Benchmark for hP16-WB3

Lattice constant a: measured: 5.199 Å (hexagonal, 300 K, powder X-ray diffraction) | calculated: DFT-r2SCAN 5.181 Å
Lattice constant c: measured: 6.347 Å (hexagonal, 300 K, powder X-ray diffraction) | calculated: DFT-r2SCAN 6.297 Å